Computed values

## monoclinic Bi4As3Se [Pm]
r2SCAN+rVV10 results
bulk modulus: 46 GPa

## YSnO2F [P4/nmm]
r²SCAN results
cell volume per atom: 15 Å³/atom

## monoclinic Cu2Ag2TeO6 [C2/m]
r²SCAN results
net magnetization: 0.0 μB/atom

## orthorhombic AlNaTe2 [Fdd2]
r2SCAN+rVV10 results
formation energy with respect to competing phases: 6 meV per atom

## Ca3CdO4 [I4/mmm], Na on Ca's site
the study of a defect (r2SCAN, against HSE06's band edges, with one trapped carrier's self-interaction removed) results
defect formation energy at mid-gap under the most favorable growth conditions: -0.48 eV

## dolomite-type SrSnB2O6
r²SCAN results
cell volume per atom: 12 Å³/atom
measured: volume 11.82 Å³/atom (diffraction)

## CuAu-ordered copper indium sulfide [P-4m2]
r²SCAN results
shear modulus: 27 GPa
E: 73 GPa

## rhombohedral In4HgAs4Se [R3m], (11-23) facet
r2SCAN+rVV10 results
E_surf: 0.7 J/m2